Simulation summary

At the WC level, C substituting for N (site 1 of 5) in Sc5Al3N8 in P-6m2 (12.5% C) (remark: doubtful: the moment doesn't fit the electron count, so bands are partly filled on this k-mesh) shows a net spin magnetic moment per cell of 0.891 Bohr magnetons and a maximum spin magnetic moment on a single atom of 0.291 Bohr magnetons.
At the PBE+D3(BJ) level, Ga5 In1 Te6 in Cm shows a ΔEf of -0.29 eV atom⁻¹.
According to r²SCAN, zinc blende CdTe has a volume per atom of 35.3 Å³ per atom. Experiment gives it a volume of 34.01 Å³/atom (diffraction).
At the GGA-PBE level, silicon replacing arsenic (Si_As) in As2 Na1 Sn2 in R-3m (sublattice concentration 1/14) shows a substitution energy of 1.37 eV.
According to GGA-PBE, the (110) surface of rock-salt ZnO in Fm-3m (9.2 Å film) has a surface formation energy of 1.36 J/m².
At the GGA-PBEsol level, a (110)-oriented zinc blende InSb surface (d_slab = 4.6 Å) shows a surface formation energy of 0.38 J/m².
At the DFT-LDA level, a neutral N vacancy (site 2 of 2) in β-Ge3N4 in P63/m (28-atom cell) (remark: doubtful) shows a net spin magnetic moment per cell of 0.323 Bohr magnetons and a maximum spin magnetic moment on a single atom of 0.069 Bohr magnetons.
According to MACE-MPA-0+D3(BJ) (machine-learned potential), ordered Na1.5Li0.5CO3 in Cm has a maximum phonon frequency at Γ (simulation cell) of 1427 cm⁻¹.
At the GGA-PBE level, a (110)-oriented chalcopyrite MgSiN2 surface (d_slab = 6.5 Å) shows an average distance from each atom to its closest neighbor of 1.785 angstrom, a height difference between the highest and lowest nuclei in the film of 5.314 angstrom and a minimum nearest-neighbour distance of 1.647 angstrom.
At the r²SCAN level, InAlPAs in R3m shows a calculated maximum gap around the Fermi energy of 1.105 eV and a calculated E_LUMO − E_HOMO of 1.105 eV.
At the PBE+D3 level, a (110)-oriented ordered Sn0.25Si0.25Ge0.5 surface in I-42d (H-passivated thin film, t = 10.3 Å) shows a calculated Eg^dir of 1.023 eV.
At the PET-OMat-S (machine-learned potential) level, As substituting for P in TaPO5 in C2/c (1 in 4) shows a substitution energy of 4.07 eV.
According to vdW-DF-cx, cadmium replacing aluminum (Cd_Al) (site 3 of 4) in Al5 W3 in Pmmm (20% Cd substitution) has a near-Fermi-level density of states (DOS, window half-width ≈ 0.4 eV) of 0.621 states/eV per atom.
According to WC, a (010)-oriented Bi1 Ga1 Ir1 Ni1 surface in Pmn21 (d_slab = 10.5 Å) (remark: doubtful: it includes the strain energy of another functional's geometry) has a surface formation energy of 1.50 J/m².
At the r²SCAN level, a thin (001)-oriented layer of Cs1 I1 (about 12 Å thick, with silver in place of the outermost cesium) shows a calculated Eg^dir of 1.316 eV.
At the PET-OMat-S (machine-learned potential) level, a (001)-oriented CaC2-type LaC2 surface (d_slab = 13.1 Å) shows a surface formation energy of 0.90 J/m².
According to revTPSS, a (101)-oriented Cd1 In2 Se4 surface in I-42m (d_slab = 10.6 Å) has an IP of 5.87 eV.
According to BLYP, manganese replacing magnesium (Mn_Mg) in Br6 Mg2 V1 in P-31m (sublattice concentration 1/6) (remark: doubtful: it includes the strain energy of another functional's geometry) has a substitution energy of 2.06 eV.
At the r²SCAN level, Rb substituting for K in cubic K2SiF6 (1 in 8) shows a calculated maximum gap around the Fermi energy of 8.576 eV and a calculated E_LUMO − E_HOMO of 8.576 eV. Experimentally, undoped K2SiF6 (Fm-3m) has an optical gap of 9.6 eV (powder, 7.3 K, exciton peak in synchrotron VUV luminescence excitation spectrum).
According to PET-OMat-S (machine-learned potential), a (0001)-oriented In2 Li1 surface in P-3m1 (d_slab = 21.7 Å) has a surface formation energy of 0.63 J/m².
According to revPBE, a (010)-oriented Co1 Cu1 Ni1 surface in Imm2 (d_slab = 8.8 Å) has a near-Fermi-level density of states (DOS, window half-width ≈ 0.2 eV) of 1.148 states/eV per atom, a spin polarization near EF of -75.03 % and a maximum spin magnetic moment on a single atom of 1.907 Bohr magnetons.
At the BLYP level, the (110) surface of B2 AlRu in Pm-3m (4.2 Å film) (remark: doubtful: it includes the strain energy of another functional's geometry) shows a surface formation energy of 1.62 J/m².
At the PET-MAD-S 1.6 (machine-learned potential) level, ordered MgS0.5Se0.25Te0.25 in P3m1 shows a ΔEf of -1.44 eV atom⁻¹.
According to MACE-MPA-0 (machine-learned potential), O8 Si2 Sn1 Zr1 in I-4m2 has a volume per atom of 11.2 Å³ per atom.